CaYPt2 (space group P4/mmm, No. 123) by PET-MAD-S 1.6 (machine-learned potential) → cell volume per atom 21.2 Å3/atom
SiGe (space group P-6m2), at 1.5 GPa by PET-OMat-S (machine-learned potential) → cell volume per atom 21.5 Å3/atom
L12 CrPd3 by DFT-LDA → cell volume per atom 13.7 Å3/atom
MgZn3O4 (space group R-3m, No. 166) by MACE-MPA-0+D3(BJ) (machine-learned potential) → cell volume per atom 9.8 Å3/atom
spinel CdIn2O4 (space group Fd-3m, No. 227), -0.5% uniaxial strain along [001] by r2SCAN+D4 → cell volume per atom 13.8 Å3/atom; vs observed: unstrained CdIn2O4 (Fd-3m): volume 13.75 Å³/atom (diffraction)
Cu2HgGeSSe3 (space group Cm, No. 8), at 2 GPa by r2SCAN0 → cell volume per atom 21.6 Å3/atom
wurtzite ZnS (space group P63mc) by Stillinger-Weber (force field) → cell volume per atom 19.7 Å3/atom; vs observed: volume 19.81 Å³/atom (diffraction)
TiAs2O6F2 (space group P-3m1, No. 164) by DFT-LDA (remark: doubtful: it relaxed to a cell whose proportions differ from the given one's by over 8%) → cell volume per atom 12.6 Å3/atom
NiAl2 (space group Cmcm, No. 63) by HSE12s → cell volume per atom 13.1 Å3/atom
AuInSe4 (space group C2/m) by DFT (PBEsol) → cell volume per atom 22.9 Å3/atom
SrNi2Al (space group R-3m, No. 166) by HSE12 → cell volume per atom 19.5 Å3/atom
AlP2 (space group P6/mmm, No. 191) by r2SCAN meta-GGA → cell volume per atom 15.6 Å3/atom
SnGeSe4 (space group C2/m, No. 12) by DFT-LDA → cell volume per atom 22.9 Å3/atom
Mg2Ge2PBi3 (space group C2) by r2SCAN meta-GGA → cell volume per atom 30.7 Å3/atom
Pb2CdS3 (space group Cmcm) by PET-MAD-S 1.6 (machine-learned potential) → cell volume per atom 24.7 Å3/atom
CaMgTl2Br5Cl (space group P1, No. 1) by MACE-MPA-0 (machine-learned potential) → cell volume per atom 32.2 Å3/atom
Sc2InGaN4 (space group P3m1, No. 156), -0.8% uniaxial strain along [0001] by r2SCAN meta-GGA → cell volume per atom 14.0 Å3/atom
AlB3P4 (space group Cm) by r2SCAN meta-GGA → cell volume per atom 13.7 Å3/atom
RbMgSb (space group P4/nmm, No. 129) by PET-MAD-S 1.6 (machine-learned potential) → cell volume per atom 33.8 Å3/atom
SnSiAs2 (space group I-42d) by MS-B86bl → cell volume per atom 24.1 Å3/atom
TiNiCu (space group I4mm) by r2SCAN meta-GGA → cell volume per atom 12.6 Å3/atom
MgHfPtZn (space group F-43m, No. 216), -1.5% biaxial strain in the (001) plane by r2SCAN meta-GGA → cell volume per atom 16.8 Å3/atom
HfPtPdCu (space group I-4m2), +0.8% biaxial strain in the (001) plane by r2SCAN+SOC → cell volume per atom 15.4 Å3/atom
GaAl5P5Sb (space group P3m1) by mBEEF → cell volume per atom 21.7 Å3/atom